[r²SCAN] tetragonal ScMnAl (P4_122): volume = 17.4 Å³ per atom
[PBE0] cubic KPF6 (F-43m): volume = 17.4 Å³ per atom [experiment: KPF6 (Pa-3): volume 14.32 Å³/atom (diffraction)]
[r²SCAN] orthorhombic Pt2PdSi (Imma): volume = 14.8 Å³ per atom
[r2SCAN+rVV10] orthorhombic LiMg2InS4 (Pmn2_1): volume = 22.6 Å³ per atom
[r²SCAN] defect chalcopyrite HgAl2Se4: volume = 26.1 Å³ per atom [experiment: volume 24.99 Å³/atom (diffraction)]
[r2SCAN+rVV10] Pb2PtI6 (P21/c): volume = 38.9 Å³ per atom
[r2SCAN+U] orthorhombic MnICl (Pmm2): volume = 34.4 Å³ per atom
[r²SCAN] monoclinic Cu3Ge3Si5As9 (P2): volume = 21.1 Å³ per atom